GGA-PBEsol run on wurtzite BP finished: aggregate shear-wave velocity VS = 7.390 km s⁻¹, Debye temperature ΘD from the average sound velocity = 1067 K [lab value: BP (F-43m): Debye temperature = 985 K]
PET-MAD-S 1.6 (machine-learned potential) run on Al4P3Sb (#160) finished: ΔHf = -0.55 eV per atom
GGA-PBE run on Hf4CN3 (#221), lattice fixed to that of Ti4CN3 finished: DOS within ~0.2 eV of EF = 0.220 states/eV per atom
GGA-PBEsol run on Ti (#191), P = 12 GPa finished: avg. Fermi velocity vF = 2.632 10⁵ m/s, G_Hill = 70.67 GPa, E_Hill = 184.8 GPa, elastic stiffness constant C11 = 254.7 GPa, elastic stiffness constant C12 = 125.2 GPa, elastic stiffness constant C13 = 90.09 GPa [lab value: Ti (P6/mmm) at ambient pressure: shear modulus = 60 GPa (polycrystal, resonant ultrasound), Young's modulus = 152 GPa (polycrystal, resonant ultrasound), C11 = 178.9 GPa (300 K, measured polycrystal stiffness), C12 = 90.2 GPa (300 K, measured polycrystal stiffness), C13 = 60.8 GPa (300 K, measured polycrystal stiffness)]